Simulation summary

1. orthorhombic Sr4Pt3P (space group Pmm2), point defect Hf_Sr (next to 4 P and 3 Pt), 1 of 16 replaced: hybrid DFT (HSE06) mean density of states in a window of roughly ±0.4 eV centred on E_F 0.313 states/eV per atom
2. chalcopyrite CuBS₂, substitutional zinc impurity at the boron site, 1 in 10: TM calculated largest energy gap near the Fermi level 1.855 eV, calculated energy separation between the highest filled and lowest empty states 0.000 eV; vs lab value: CuBS2 (I-42d): optical gap = 3.61 eV (at an unstated temperature, by diffuse reflectance, on a powder)
3. rock-salt MnN, point defect Bi_Mn, 1 of 16 replaced: hybrid DFT (HSE06) (remark: not the ground state; doubtful) substitution energy 4.0 eV
4. Ca2MnRh3 (space group R-3m): DFT (r2SCAN) mean density of states in a window of roughly ±0.4 eV centred on E_F 0.632 states/eV per atom, largest local spin magnetic moment μ_spin 3.679 μ_B
5. ZrMnRh2 (space group P4/mmm), neutral Mn vacancy, 32-atom cell, from the pure elements: DFT (PBEsol) (remark: not the ground state) E_f 1.6 eV
6. RuB, (11-20)-oriented film, ca. 7 Å thick, outermost ruthenium exchanged for osmium: PBEsol+DMFT largest persistent d-electron local moment in the paramagnet 0.099 μ_B, maximum instantaneous local moment of a d shell 1.510 μ_B, quasiparticle mass renormalisation 1.063
7. Mo4As5P (space group Cm): DFT (PBEsol) V/N 16 Å3/atom
8. orthorhombic Ta8Pt (space group Fmmm), point defect Ti_Ta (next to 8 Ta), 1 of 32 replaced: DFT (r2SCAN) mean density of states in a window of roughly ±0.4 eV centred on E_F 0.874 states/eV per atom
9. Cu3AgTiTe4 (space group I222): PET-OMat-S (machine-learned potential) G_Hill 21.46 GPa, modulus of elasticity (Hill average) 55.71 GPa, ω_max(Γ) of the simulation cell 250.3 1/cm, formation energy referenced to the I-42m phases of Cu4TiTe4 and Ag4TiTe4 9.044 meV/atom, polycrystalline Poisson's ratio ν (Hill average) 0.298, longitudinal sound speed in the polycrystalline material 3.457 km s⁻¹
10. Pt2Al, (100)-oriented film, ca. 11 Å thick, outermost platinum exchanged for palladium: DFT (r2SCAN) calculated bandgap 0.0 eV
11. chalcopyrite CdSnP2: hybrid DFT (HSE06) calculated largest energy gap near the Fermi level 1.221 eV, calculated energy separation between the highest filled and lowest empty states 1.221 eV; vs lab value: band gap = 1.17 eV (chalcopyrite, 298 K, direct)
12. AgCu2PSe4 (space group I-42m): N12-SX calculated bandgap 1.3 eV
13. Mg3Ga (space group Pmmn): HLE17 (remark: doubtful) mean density of states in a window of roughly ±0.4 eV centred on E_F 0.399 states/eV per atom
14. monoclinic ordered Hg0.5Zn0.5S (space group Pm), neutral point defect v_S (site 6 of 6), calculated in a cell of 24 atoms: HSE03 calculated largest energy gap near the Fermi level 1.514 eV, calculated energy separation between the highest filled and lowest empty states 1.514 eV
15. cubic RuPdAs (space group F-43m): DFT (r2SCAN) formation energy per atom -0.2 eV atom⁻¹
16. orthorhombic AuAsTe (space group Pnma), (110) surface, 8.5 Å thick: mBEEF mean density of states in a window of roughly ±0.2 eV centred on E_F 0.417 states/eV per atom
17. monoclinic NbW3SSe7 (space group Pm), neutral point defect v_W (site 3 of 3), calculated in a cell of 24 atoms: mBEEF mean density of states in a window of roughly ±0.4 eV centred on E_F 0.406 states/eV per atom
18. orthorhombic Au5Ag7 (space group Pmm2): DFT (r2SCAN) unit-cell parameter a 2.931 Å, lattice parameter b 8.796 Å, length of lattice vector c 8.083 Å
19. cubic NbNiCuAl (space group F-43m): MGGAC mean density of states in a window of roughly ±0.2 eV centred on E_F 0.526 states/eV per atom, Fermi-surface average of v_F 3.903 10⁵ m/s
20. monoclinic Cu5Sb (space group C2/m), (010) surface, 7.5 Å thick: hybrid DFT (HSE06) vacuum work function 4.4 eV
21. monoclinic PtNiCu2Al6 (space group Cm), (010) surface, 8.3 Å thick: DFT (PBEsol) vacuum work function 4.8 eV
22. orthorhombic Rb2Mg2BiAs (space group Imma): DFT (r2SCAN) V/N 33 Å3/atom
23. tetragonal Au8Cu (space group I4/mmm), (001) surface, 3.9 Å thick: DFT (r2SCAN) (remark: doubtful) mean density of states in a window of roughly ±0.2 eV centred on E_F 0.310 states/eV per atom
24. MgHg2Te3 (space group Cc), (010) surface, 20.6 Å film: HISS calculated direct band gap 1.632 eV
25. orthorhombic MgVO3 (space group Cmcm), point defect Mo_Mg, 16.7% Mo doping: DFT (PBEsol) cell spin magnetic moment 8.001 μ_B, largest local spin magnetic moment μ_spin 1.576 μ_B
26. triclinic ordered Mg0.75Cd0.25TiN2 (space group P1): DFT (PBEsol) m_h* (harmonic average over directions) 0.929 m_e
27. rhombohedral Ru2RhCoAl4 (space group R3m), (11-20) surface, 10.4 Å thick: DFT (r2SCAN) vacuum work function 4.7 eV
28. orthorhombic ordered In0.25Ga0.75P0.25As0.75 (space group Pmm2), neutral point defect As_In, 32-atom supercell, referenced to the pure elements: r2SCAN+D4 E_f 2.3 eV
29. monoclinic AgGeSeS2 (space group C2/m), freestanding sheet, 1 ML: DFT (r2SCAN) mean density of states in a window of roughly ±0.2 eV centred on E_F 0.586 states/eV per atom
30. Ta6Nb (space group R-3), (11-20) surface, 12.3 Å film: DFT (r2SCAN) mean density of states in a window of roughly ±0.2 eV centred on E_F 1.335 states/eV per atom
31. InCuGa2O4 (space group P-6m2), (11-20) surface, 7.5 Å film: DFT (PBEsol) mean distance to the closest neighbouring atom 1.923 Å, slab thickness between the outermost nuclei 6.179 Å, minimum interatomic distance 1.822 Å
32. Tl2PtCl4Br2 (space group I4/mmm), (101) surface, 17.1 Å film: HISS calculated direct band gap 3.292 eV